Task: estimate the r²SCAN+rVV10 result for triclinic CoY2Se2F4 (P-1, no. 2).
Answer: calculated band gap 0.00 eV

Task: estimate the HSE06 with spin-orbit coupling result for hexagonal SnKSb (P6_3mc, no. 186).
Answer: calculated band gap 0.56 eV
In the lab, SnKSb (P63mc) shows an optical gap of 0.54 eV (from a Tauc plot for an indirect gap, at an unstated temperature, by diffuse reflectance).

Task: estimate the hybrid DFT (HSE06) result for glaserite-type K3NaSe2O8 (P-3m1, no. 164).
Answer: calculated band gap 5.96 eV

Task: estimate the DFT (r2SCAN) result for trigonal In2TeO6 (P321, no. 150) (treated as non-magnetic).
Answer: calculated band gap 2.05 eV

Q: What does DFT (r2SCAN) give for orthorhombic Ga7Ge2 (Fmm2, no. 42)?
A: The calculated band gap is 0.00 eV.

Q: What does hybrid DFT (HSE06) give for Zn10Be3Te13 (R3)?
A: The calculated band gap is 2.74 eV.

Task: estimate the hybrid DFT (HSE06) result for tetragonal SnBaTl8Te6 (I4/m, no. 87).
Answer: calculated band gap 0.70 eV

Q: What does hybrid DFT (HSE06) give for ZnSc2S4 (Imma)?
A: The calculated band gap is 2.09 eV.
Experiment gives ZnSc2S4 (Fd-3m) a band gap of 2.07 eV (powder, diffuse reflectance).

Task: estimate the DFT (r2SCAN) result for Ni4Pt3 (R-3m).
Answer: calculated band gap 0.00 eV

Q: What does r²SCAN+rVV10 give for monoclinic B3N3I2 (C2, no. 5)?
A: The calculated band gap is 1.14 eV.

Q: What does DFT (r2SCAN) give for monoclinic Ge2WSe7 (P2, no. 3)?
A: The calculated band gap is 1.19 eV.

Task: estimate the DFT (r2SCAN) result for monoclinic GaScO2 (P2_1/m, no. 11).
Answer: calculated band gap 1.08 eV

Q: What does hybrid DFT (HSE06) give for triclinic MnCs4As2S8 (P-1, no. 2)?
A: The calculated band gap is 3.00 eV.

Q: What does DFT (r2SCAN) give for NiZrWN4 (P-1)?
A: The calculated band gap is 0.65 eV.

Q: What does hybrid DFT (HSE06) give for hexagonal VO (P6_3/mmc, no. 194)?
A: The calculated band gap is 3.29 eV.

Task: estimate the hybrid DFT (HSE06) result for tetragonal NbFeMnCaN4 (P-42_1m, no. 113).
Answer: calculated band gap 0.28 eV

Q: What does DFT (r2SCAN) give for rock-salt ThC (Fm-3m, no. 225)?
A: The calculated band gap is 0.00 eV.
Experiment gives it a band gap of 0 eV (a metal, no gap).

Q: What does hybrid DFT (HSE06) give for triclinic AgGeBr3 (P1, no. 1)?
A: The calculated band gap is 2.97 eV.

Task: estimate the hybrid DFT (HSE06) result for tetragonal AlLiO2 (I-42d, no. 122).
Answer: calculated band gap 6.97 eV

Q: What does PBE0 give for Rb2LaF5 (Pnma)?
A: The calculated band gap is 9.32 eV.

Q: What does DFT (r2SCAN) give for Zr3Nb2Sn2As (I4/m)?
A: The calculated band gap is 0.00 eV.

Task: estimate the DFT (r2SCAN) result for orthorhombic In2AuZr2 (Pmm2, no. 25).
Answer: calculated band gap 0.00 eV

Task: estimate the r²SCAN+U result for triclinic Ti5Sr5O13 (P-1, no. 2).
Answer: calculated band gap 0.25 eV

Q: What does r²SCAN+rVV10 give for La2WO5(O2) (P3)?
A: The calculated band gap is 3.06 eV.

Q: What does r²SCAN+rVV10 give for MoAu3P2 (Cmc21)?
A: The calculated band gap is 0.00 eV.

Q: What does r²SCAN+rVV10 give for tetragonal Zn2HgMgTe4 (I-4, no. 82)?
A: The calculated band gap is 1.34 eV.

Task: estimate the r²SCAN+rVV10 result for SnTeS4 (P2/m).
Answer: calculated band gap 0.87 eV

Q: What does hybrid DFT (HSE06) give for tetragonal ZnLaPO (P4/nmm, no. 129)?
A: The calculated band gap is 1.43 eV.
Experiment gives it a band gap of 1.5 eV (approximate).

Q: What does r²SCAN+U give for rhombohedral Ge2O3 (R-3c, no. 167)?
A: The calculated band gap is 2.79 eV.

Q: What does DFT (r2SCAN) give for tetragonal Tl2Au (P4/nmm, no. 129) (treated as non-magnetic)?
A: The calculated band gap is 0.00 eV.
Measurements on Tl2Au (CuAl2 type (C16), metastable, I4/mcm) find a band gap of 0 eV (a metal, no gap).

Q: What does hybrid DFT (HSE06) give for chalcopyrite Ga2SbAs?
A: The calculated band gap is 1.07 eV.
Measurements on GaAs0.5Sb0.5 (alloy, F-43m) find a band gap of 0.81 eV.

Q: What does r²SCAN+rVV10 give for tetragonal Sn2HfO4 (P4_2/mbc, no. 135)?
A: The calculated band gap is 2.07 eV.